Simulation summary

Formula	Symmetry	System	expt.	Functional	Result
triclinic MgMoO$_4$ (magnesium molybdenum oxide)	P$\bar{1}$, no. 2	-	MgMoO4 (C2/m): volume = 13.23 Å³/atom (293 K, diffraction)	r²SCAN	mean atomic volume 10.9 Å3/atom
hexagonal intermetallic Li$_2$Pd	P6/mmm, no. 191	(11$\bar{2}$0) facet	-	r²SCAN	surface energy γ 0.80 J m⁻²
tetragonal BaPt$_2$As$_2$ (barium platinum arsenide)	I4/mmm, no. 139	(112) facet	-	r²SCAN	work function 3.58 eV
triclinic Cs$_2$Al$_2$O(PO$_4$)$_2$	P$\bar{1}$, no. 2	-	-	r²SCAN	mean atomic volume 16.7 Å3/atom
orthorhombic intermetallic Mn$_3$Al$_4$	Immm, no. 71	-	-	r²SCAN	modulus of elasticity in shear 65 GPa; Young's modulus of elasticity 150 GPa
monoclinic SnI$_2$Br$_2$	C2/c, no. 15	(20$\bar{1}$) facet	-	r²SCAN+rVV10	surface energy γ 0.12 J m⁻²
monoclinic Pr$_2$SnSi$_2$Se$_8$	Cc, no. 9	-	-	r²SCAN	formation energy per atom -1.17 eV atom⁻¹
cubic K$_2$Te (potassium telluride)	Fm$\bar{3}$m, no. 225	-	cohesive energy = 2.52 eV per atom (heats of formation)	diffusion Monte Carlo on cohesion (with LDA's fixed nodes)	atomisation energy per atom calculated with diffusion QMC 2.68 eV atom⁻¹
tetragonal intermetallic MnPd$_3$Zn$_{12}$	P4/mmm, no. 123	(114) facet	-	GGA-PBEsol	surface energy γ 1.16 J m⁻²
orthorhombic CoPSe	Pbca, no. 61	-	-	r²SCAN	formation energy per atom -0.47 eV atom⁻¹
tetragonal Hg$_2$Cd$_2$ZnTe$_5$ (mercury cadmium zinc telluride)	I$\bar{4}$m2, no. 119	-	-	G₀W₀@r²SCAN (with r²SCAN's spin-orbit coupling added)	computed min. direct gap (G0W0, incl. SOC) 0.65 eV; computed direct QP gap minus fundamental QP gap (G_0W_0, SOC included) 0.00 eV
monoclinic Cu$_2$Al$_2$Te$_3$S	C2, no. 5	-	-	the RPA on the bulk modulus (on r²SCAN's orbitals)	RPA bulk modulus 64.5 GPa